Computed values

* Al6P2AsSb3 (P3m1): DFT-HSE06 V/N 25 Å³/atom
* thortveitite (scandium pyrosilicate), +2.4% biaxial strain in the (001) plane, other dimensions held: SevenNet-l3i5 (machine-learned potential) E_strained − E_unstrained 14.47 meV atom⁻¹, average of the two in-plane principal stresses (tension taken as positive) 7.779 GPa
* RbCuO (I4/mmm, tetragonal): MACE-MPA-0 (machine-learned potential) V/N 23 Å³/atom; vs observed: volume = 22.04 Å³/atom (diffraction)
* AuSnSb (F4̄3m, cubic): r²SCAN+rVV10 (remark: doubtful) electronic DOS in a window of about ±0.4 eV centered on the Fermi energy 0.311 states/eV per atom
* selenium(IV) oxide (P4₂/mbc, tetragonal): r²SCAN+D3(BJ) lattice parameter a 8.330 Å, unit cell dimension c 5.073 Å, ρ 4.188 g/cc, average distance from each atom to its closest neighbor 1.687 Å, shortest Se–X distance (X in the first shell) 1.629 Å, distance from Se to its farthest first-shell neighbor 1.804 Å; vs observed: a = 8.35, c = 5.05 Å (tetragonal), density = 4.161 g/cm³ (downeyite, X-ray)
* Rb₃AlH₆ (Fm3̄m, cubic): DFT-PBEsol (remark: without LO-TO splitting) top zone-centre optical mode 1551 1/cm
* Ti₂NiPd (P4mm, tetragonal): RPA@r²SCAN E_f -0.4 eV/atom
* AgGa4AlTe8 (P-42m): DFT-r2SCAN V/N 32 Å³/atom
* ordered In₀.₂Al₀.₈P₀.₈As₀.₂ (R3m, rhombohedral): SCAN calculated min. direct gap 2.433 eV
* VWSi₂C₄ (P3m1, trigonal): DFT-PBEsol lowest optical phonon frequency at Γ (imaginary shown as negative) 89.02 1/cm
* Ba₂Ta₂O₇ (Imma, orthorhombic), +1.2% shear strain between [001] and [010]: PET-MAD-S 1.6 (machine-learned potential) E_strained − E_unstrained 0.596 meV atom⁻¹, τ_shear 1.101 GPa
* ordered Ge₀.₆₂₅Si₀.₃₇₅ (R3m, rhombohedral), -1.2% uniaxial strain along [11-20]: DFT-PBEsol E_strained − E_unstrained 1.395 meV atom⁻¹, uniaxial stress (tension positive) -1.734 GPa
* GaAsSiTe (P3m1, trigonal): PBEsol on HSE06 bands + spin-orbit coupling orientation-averaged electron mobility at 300 K 354.0 cm²/Vs, electron mobility in the ab plane at 300 K 406.9 cm²/Vs, electron mobility along the c axis at 300 K 248.2 cm²/Vs, hole mobility μ_h at 300 K (averaged over directions) 534.6 cm²/Vs, μ_h in the basal plane at 300 K 277.0 cm²/Vs, out-of-plane (c-axis) hole mobility at 300 K 1050 cm²/Vs
* L21 VRu₂Si, at 7.5 GPa: DFT-PBEsol (remark: not the ground state) V/N 12 Å³/atom
* LaRhP (I41md), -1.6% uniaxial strain along [110]: r²SCAN+rVV10 V/N 20 Å³/atom
* Cs2NaInBr4 (P2/m): DFT-r2SCAN mean bond length between the Br site and its 6 nearest neighbours 3.418 Å